r2SCAN meta-GGA run on tetragonal Ba2Au3In4Ga (space group P-4m2, #115), -1% equibiaxial strain in (100) finished: volume = 26 Å³ per atom
CHGNet 0.3.0 (machine-learned potential) run on rhombohedral LaNi2TaO6 (space group R3, #146) finished: volume = 12 Å³ per atom
MS0 run on PbCdSnS3 (space group P3m1) finished: volume = 24 Å³ per atom
EAM (force field) run on Fe (space group Fm-3m), +1% uniaxial strain along [111] finished: volume = 12 Å³ per atom; vs measured: unstrained Fe (Fm-3m): volume = 11.58 Å³/atom (diffraction)
PET-OMAD-S (machine-learned potential) run on monoclinic Sc2PdSi2 (space group C2/m, #12), -1.2% uniaxial deformation along [001] finished: volume = 17 Å³ per atom
r2SCAN+rVV10+SOC run on tetragonal BaAgCuSb2 (space group P4/nmm, #129) finished: volume = 25 Å³ per atom
r2SCAN meta-GGA run on cubic HfZrOsCo (space group F-43m, #216) finished: volume = 17 Å³ per atom
DFT (PBEsol) run on trigonal BaSrZn6In (space group P3m1, #156) finished: volume = 21 Å³ per atom
PET-OMat-S (machine-learned potential) run on Mn2Ni3Zn (space group P-3m1) finished: volume = 12 Å³ per atom
DFT (PBEsol) run on MoCu3S4 (space group P-43m) finished: volume = 19 Å³ per atom
SG4 run on rhombohedral Zr2InN (space group R3m, #160) finished: volume = 17 Å³ per atom
r2SCAN+D3(BJ) run on triclinic C10H22 (space group P-1, #2), P = 0.5 GPa finished: volume = 7 Å³ per atom; vs measured: C10H22 (P-1) at ambient pressure: volume = 7.93 Å³/atom (150 K, diffraction)
rSCAN run on simple cubic Bi (space group Pm-3m) finished: volume = 35 Å³ per atom; vs measured: Bi (R-3m): volume = 35.38 Å³/atom (diffraction)
GFN1-xTB (tight binding) run on GaAl2As3 (space group P3m1), +2.4% biaxial strain in the (0001) plane finished: volume = 23 Å³ per atom
DFT (PBEsol) run on trigonal PbZn5Se2Te4 (space group P3m1, #156) finished: volume = 28 Å³ per atom
PET-OMat-S (machine-learned potential) run on trigonal Li2ThAs2 (space group P-3m1, #164) finished: volume = 22 Å³ per atom
r2SCAN meta-GGA run on Ag2SnGeSi2P6 (space group P1), P1 order with 50% unlike pairs finished: volume = 21 Å³ per atom
HSE06 hybrid DFT run on monoclinic Hf2CoAl4 (space group Cm, #8) finished: volume = 17 Å³ per atom
SOGGA run on orthorhombic NbRu2Co (space group Pmm2, #25) finished: volume = 13 Å³ per atom
r2SCAN meta-GGA run on trigonal Al6N2P3As (space group P3m1, #156), P = 2 GPa finished: volume = 17 Å³ per atom
r2SCAN+D3(BJ) run on rhombohedral Hf3Se5Te (space group R3, #146) finished: volume = 26 Å³ per atom
PBEsol+D3(BJ) run on hexagonal BaAg2 (space group P6/mmm, #191) finished: volume = 26 Å³ per atom; vs measured: BaAg2 (Imma): volume = 27.99 Å³/atom (293 K, diffraction)
vdW-DF-cx run on rhombohedral Ba2CdB2O6 (space group R-3m, #166) finished: volume = 13 Å³ per atom
r2SCAN meta-GGA run on NbSn (space group I4/mmm) finished: volume = 23 Å³ per atom
MS-PBEl run on TaW4Mo5 (space group P4/mmm) finished: volume = 16 Å³ per atom
DFT (PBEsol) run on orthorhombic Co2Cu4AgMg (space group Pmm2, #25) finished: volume = 13 Å³ per atom
PET-OMAD-S (machine-learned potential) run on cubic La3Cu3Sb4 (space group I-43d, #220), P = 2 GPa finished: volume = 23 Å³ per atom
SevenNet-0 (machine-learned potential) run on Cu2ZnSnO4 (space group P-1), C2/m order finished: volume = 13 Å³ per atom
PET-OMat-S (machine-learned potential) run on Sr3Pb3N2Bi2 (space group P-3m1) finished: volume = 29 Å³ per atom
r2SCAN meta-GGA run on α-BiFeO3, +2% equibiaxial strain in (11-20) finished: volume = 13 Å³ per atom; vs measured: unstrained BiFeO3 (R3c): volume = 12.46 Å³/atom (298 K, diffraction)
r2SCAN meta-GGA run on cubic CaNbS3 (space group Pm-3m, #221) finished: volume = 22 Å³ per atom
rev-vdW-DF2 run on orthorhombic Pb2SeTe (space group Pmn2_1, #31) finished: volume = 32 Å³ per atom